First-principles data

According to PBEsol, ZnCdS2 (space group R3m) (-1.5% biaxial strain parallel to (10-10)) (remark: without LO-TO splitting) has a maximum zone-center phonon frequency (no LO-TO splitting) of 333 cm-1.
According to PBE, MnLiO2 (space group P2/c) has a largest single-site spin moment (m_max) of 3.444 μ_B. In experiments on MnLiO2 (Pmmn), the ordered moment is 3.69 μB (for Mn, at 11 K, by neutron diffraction, on a powder).